## chalcopyrite silver gallium sulfide, (211) surface
DFT-PBEsol results
γ_surf: 0.53 J/m²

## TaSi [Pnma]
DFT-r2SCAN results
total magnetic moment per atom: 0.00 μB/atom

## Tm5Te8 [C2/m], (001) surface
r2SCAN+rVV10 results
γ_surf: 0.57 J/m²

## Ba(NO3)Cl [Pnma]
r2SCAN+rVV10 results
crystallographic density Dx: 4.07 g/cm^3
energy relative to the most stable decomposition products: -14 meV/atom
cohesive energy of the solid: 4.49 eV per atom
lab value: density 4.64 g/cm³ (X-ray density, X-ray diffraction)

## L12 Fe3Ni, (100) surface
DFT-r2SCAN results
γ_surf: 2.42 J/m²

## ThSnSe [P4/nmm]
r2SCAN+rVV10 results
crystallographic density Dx: 9.03 g/cm^3
energy relative to the most stable decomposition products: -98 meV/atom
cohesive energy of the solid: 5.61 eV per atom
electronic density of states at the Fermi level N(EF): 0.22 per eV per atom

## MgSi23 [Pm-3n], ion: H, by: interstitial, directions: 1
a learned potential (on structures that it relaxed and DFT didn't) results
hydrogen interstitial migration energy along the most favorable pathway (machine-learning potential): 0.93 eV

## Hf2SnO6 [C2/m]
r2SCAN+U results
crystallographic density Dx: 9.29 g/cm^3
energy relative to the most stable decomposition products: 81 meV/atom

## tin monosulfide [Pnma]
DFT-r2SCAN results
electronic contribution to the dielectric constant from r2SCAN: 14.85
lab value: electronic permittivity 19 (single crystal, along b, 300 K, oscillator fit to polarised far-infrared reflectivity)

## Mg8Cd4Zn3SnS16 [I-4m2]
r2SCANh results
calculated band gap in the presence of spin-orbit coupling: 1.69 eV
crystallographic density Dx: 3.29 g/cm^3
energy relative to the most stable decomposition products: 66 meV/atom

## Li3CaMnN3 [R-3]
DFT-r2SCAN results
site magnetic moment (max.): 1.62 μB
Js: 0.00 T
energetic preference for ferromagnetism over the lowest-lying alternative ordering: -93 meV per magnetic atom

## Ba3P4 [Fdd2]
DFT-r2SCAN results
E_form: -1.17 eV per atom